Calculated properties

Cd$_3$In in Pm$\bar{3}$m, cubic, (001) biaxial strain, ε = +1.6% by DFT-r2SCAN -> mean atomic volume 23.1 Å3/atom
SrScPt$_2$Ga$_2$ in P$\bar{3}$m1, trigonal by SevenNet-l3i5 (machine-learned potential) -> elastic stiffness c44 15.02 GPa, isotropic Poisson ratio (VRH) 0.416, speed of sound (longitudinal, polycrystalline) 3.442 km/s, S-wave velocity of the polycrystalline material 1.307 km/s, Debye temperature derived from elastic moduli 159.5 K
titanium(IV) selenide in C2/m, monoclinic by DFT-r2SCAN -> mean atomic volume 25.7 Å3/atom; vs measured: TiSe2 (P-3m1): volume = 21.60 Å³/atom (diffraction)
neptunium(III) fluoride in P6$_3$/m, hexagonal by SevenNet-0+D3(BJ) (machine-learned potential) -> bulk modulus B 56 GPa
CdAl$_4$Se$_7$ in C2/c, monoclinic by r2SCANh -> theoretical lowest direct bandgap 1.955 eV
ScInS$_2$ in P6$_3$/mmc, hexagonal, (10$\bar{1}$0) biaxial strain, ε = -0.5% by DFT (LDA) -> electron effective mass 0.40 m0
ThRhAs in P$\bar{4}$3m, cubic by AM05 -> near-Fermi-level density of states (DOS, window half-width ≈ 0.4 eV) 0.944 states/eV per atom
CaAg$_2$Si$_2$ in I4/mmm, tetragonal by rVV10 -> near-Fermi-level density of states (DOS, window half-width ≈ 0.2 eV) 0.282 states/eV per atom
TaCoAgAl in F$\bar{4}$3m, cubic by DFT (LDA) -> mean atomic volume 14.3 Å3/atom
MnNi$_2$Bi$_3$S$_6$ in C2/m, monoclinic by DFT-PBEsol -> mean atomic volume 19.9 Å3/atom
RhSnTe in P21/c, -3% biaxial strain in the (010) plane by DFT-HSE06 -> theoretical band-gap energy 0.44 eV
Ca$_3$Y$_3$As$_2$PS$_3$ in Cm, monoclinic by DFT-HSE06 -> mean atomic volume 23.9 Å3/atom
Sr$_2$Pt$_4$SnGeSi$_2$ in P$\bar{4}$m2, tetragonal by DFT-r2SCAN -> theoretical band-gap energy 0.00 eV
tetragonal scheelite bismuth orthovanadate in I4$_1$/a, tetragonal by DFT-r2SCAN -> electron effective mass 1.13 m0
Ru3Al2Co7 in P3m1 by PBEsol+DMFT -> largest local d moment surviving at long times in the paramagnet 0.819 μB, largest instantaneous d-shell moment m$_{inst}$ 1.638 μB, ratio of the quasiparticle effective mass to the band mass 1.863
Sr$_2$RuBiO$_6$ in Fm$\bar{3}$m, cubic by DFT-HSE06 -> theoretical band-gap energy 1.06 eV